DFT results

- MoZrHfGe2 (space group Cmmm): PET-OMat-S (machine-learned potential) bulk modulus 151 GPa
- Pd2ScY (space group Immm): DFT (r2SCAN) bulk modulus 107 GPa
- Hf4CrN3 (space group P63/mmc): DFT-PBEsol bulk modulus 188 GPa
- Rh4MgSr (space group F-43m): DFT (LDA) bulk modulus 160 GPa
- Hf4AlC3 (space group P63/mmc): PET-OMat-S (machine-learned potential) bulk modulus 169 GPa
- SnAuScS4 (space group Imma): DFT-PBEsol bulk modulus 82 GPa
- VCrFe2 (space group F-43m): DFT-PBEsol bulk modulus 242 GPa
- Al3CoRu2 (space group P4/nmm): DFT-PBEsol bulk modulus 210 GPa
- Yb4H4BrCl3 (space group I4mm): DFT (r2SCAN) bulk modulus 29 GPa
- CrSi2 (space group Fddd): PET-OMat-S (machine-learned potential) bulk modulus 195 GPa; vs experiment: CrSi2 (P6222): bulk modulus 172 GPa (single crystal)
- Tl2BeGeTe4 (space group I-42m): PET-OMat-S (machine-learned potential) bulk modulus 23 GPa
- AuCuO2 (space group P63/mmc): DFT-PBEsol (remark: doubtful) bulk modulus 168 GPa